DFT results

r²SCAN run on BiTeU (P4/nmm), under biaxial strain of +3% in the (001) plane finished: net magnetic moment = 0.93 μB/atom; vs measured: unstrained BiTeU (P4/nmm): saturation moment per atom = 0.7333 μB (single crystal, along c, 2 K, VSM magnetisation against field)
PBEsol run on CoMnNi2 (Pmmm), under biaxial strain of +0.75% in the (001) plane finished: net magnetic moment = 0.00 μB/atom